Calculated properties

Crystal	Space group	Method	Volume [Å³/atom]	experimental value
ZrSnO4	P2/c	DFT (PBEsol)	12	-
tetragonal Nb₃Ge (triniobium germanide)	No. 123	DFT (r2SCAN)	17	Nb3Ge (Pm-3n): volume = 17.25 Å³/atom (diffraction)
orthorhombic Ba2 S4 V1	No. 62	DFT (r2SCAN)	27	-
trigonal C1 Yb2	No. 164	DFT (r2SCAN)	23	-
LaAsP4	P21/m	DFT (r2SCAN)	23	-
La4Hf3O12	P-1	hybrid DFT (HSE06)	15	-
tetragonal Li1 Mg1 Pd2 Zr2	No. 99	DFT (r2SCAN)	18	-
L10 PdAg	-	r²SCAN+rVV10	16	-
triclinic Ag15 Al16 Bi1 S8 Se24	No. 1	r²SCANh	24	-
tetragonal As1 Si1 Ta1	No. 129	DFT (r2SCAN)	16	volume = 16.03 Å³/atom (diffraction)
TiTaO3F3	Pnma	r²SCAN+rVV10	14	-
tetragonal Bi2 Cl1 La1 O4	No. 123	DFT (r2SCAN)	18	-
orthorhombic Gd1 Ni1 Sn2	No. 62	DFT (r2SCAN)	22	-
monoclinic C3 N1 Nb2 Sc1 Ti1	No. 11	DFT (r2SCAN)	11	-
Ru5Os3PdPt	R-3m	HSE06+D3	13	-
tetragonal N6 Pa4 Te1	No. 139	DFT (r2SCAN)	16	-